Task: estimate the r2SCAN result for the (10-12) surface of HfMn2 in P63/mmc.
Answer: surface formation energy 2.17 J m⁻²

Task: estimate the r2SCAN result for the (11-26) surface of Ti2TaMo2 in R-3m.
Answer: vacuum work function 3.80 eV

Task: estimate the r2SCAN+rVV10, averaged at 300 K result for hexagonal CdTe.
Answer: average hole effective mass 0.85 m_e
In experiments on CdTe (zincblende, F-43m), the hole mass is 0.66 m_e (77 K).

Q: What does r2SCAN+rVV10 give for YSc2Sb in P42/n?
A: The bulk elastic modulus is 68 GPa.

Q: What does r2SCAN give for TiRu4Al3 in I4/mmm?
A: The net magnetic moment μ is 0.00 μB/atom.

Task: estimate the r2SCAN result for Ba2Rh2Pb in C2/c.
Answer: bulk elastic modulus 52 GPa

Task: estimate the HSE06 result for MgZn3Te4 in P-43m.
Answer: calculated lowest direct bandgap 2.37 eV and calculated SOC-corrected band gap 2.06 eV
When MgZn3Te4 (alloy, F-43m) is measured, the band gap is 2.4 eV (UV-vis-NIR transmittance).

Task: estimate the r2SCAN result for As5Se8 in F-43m.
Answer: density 4.87 g cm⁻³, energy relative to competing phases 101 meV per atom, energy of cohesion 2.69 eV per atom and electronic DOS g(EF) 0.28 per eV per atom

Task: estimate the RPBE result for a (131) slab of CuAu4Ga in Cmmm (slab: large).
Answer: DFT-RPBE adsorption energy E_ads of H 0.14 eV, DFT-RPBE adsorption energy E_ads of S -0.65 eV and ΔE_H* − ΔE_S* (RPBE) 0.80 eV

Task: estimate the r2SCAN+rVV10 result for Sm2Au2Hg in P4/mbm.
Answer: particle elongation (Gibbs–Wulff construction) 1, equilibrium crystal shape (ECS) flatness 1.03, dominant facet family's share of the equilibrium crystal shape (ECS) area 35 %, area-weighted mean surface energy from the Wulff construction 1.19 J m⁻², E_form (5 nm NP) -0.602 eV per atom and equilibrium morphology sphericity 0.96

Task: estimate the HSE06 result for LiUNbO6 in P21/c.
Answer: calculated lowest direct bandgap 3.87 eV

Task: estimate the r2SCAN result for Dy2InGe2 in P4/mbm (remark: 4f moments left out).
Answer: net magnetic moment μ 0.00 μB/atom

Q: What does r2SCAN give for Dy5Au2Sb in I4/mcm?
A: The mean energy for a set of vacant lattice sites is 1.50 eV.

Q: What does r2SCAN+rVV10 give for Sr3In7Sn4 in Immm?
A: The formation energy per atom is -0.39 eV per atom.

Q: What does HSE06 give for TlSr8Al11O24Se2 in P-4?
A: The cell volume per atom is 17.9 Å^3/atom.

Task: estimate the r2SCAN result for NaYO2 in R-3m.
Answer: bulk elastic modulus 90 GPa